Al5P2As3 [Cm] by PBEsol -> calculated minimum direct band gap 1.717 eV
KHS [R3m] by TPSS -> calculated minimum direct band gap 3.623 eV
AuPSr$_{2}$ [Fm$\bar{3}$m] by B1WC -> calculated minimum direct band gap 1.444 eV
CaMg$_{3}$Se$_{4}$ [Cm], ε = -3.6% along [010], all other strain components zero by HSE12s -> calculated minimum direct band gap 3.697 eV
O$_{5}$Y$_{2}$Zr [Cmcm] by LC-ωPBE -> calculated minimum direct band gap 8.850 eV
xenotime-type lutetium phosphate, uniaxial [001] strain of +1.5% by r2SCAN -> calculated minimum direct band gap 6.782 eV [experiment: unstrained LuPO4 (I41/amd): optical gap 8.6 eV (host exciton creation energy)]
Al$_{3}$As$_{2}$InSb$_{2}$ [R3m] by PBEsol+SOC -> calculated minimum direct band gap 0.182 eV
osmium diantimonide [Pnnm] by PBEsol -> calculated minimum direct band gap 0.774 eV